* hexagonal WTiN2 (P-6m2): PET-OMAD-S (machine-learned potential) mean atomic volume 9.7 Å3/atom
* ZrTaC2 (P-6m2): PET-OMat-S (machine-learned potential) mean atomic volume 12.0 Å3/atom
* cubic boron nitride, external pressure of 8 GPa: WC mean atomic volume 5.7 Å3/atom [expt.: BN (F-43m) at ambient pressure: volume 5.91 Å³/atom (diffraction)]
* orthorhombic barium monosilicide (Cmcm): PBEsol mean atomic volume 30.0 Å3/atom [expt.: volume 30.97 Å³/atom (diffraction)]
* GaAlSb2 (P-4m2), +1.2% biaxial strain in the (001) plane: PBE+D3 mean atomic volume 30.3 Å3/atom
* tetragonal Bi2LuO4Br (P4/mmm): r²SCAN mean atomic volume 17.2 Å3/atom [expt.: volume 16.82 Å³/atom (diffraction)]
* rutile SnO2 (P42/mnm), -1.5% biaxial strain in the (001) plane: r²SCAN+D3(BJ) mean atomic volume 11.8 Å3/atom [expt.: unstrained SnO2 (P42/mnm): volume 11.92 Å³/atom (diffraction)]
* Zr2NbB6 (R-3m): PET-OMAD-S (machine-learned potential) mean atomic volume 9.7 Å3/atom